DFT results

| crystal | space group | lab value | theory | cell volume per atom [Å^3/atom] |
|---|---|---|---|---|
| 3R beta-CuSCN | R3m | CuSCN (Pbca): volume 16.53 Å³/atom (diffraction) | r2SCAN meta-GGA | 17.0 |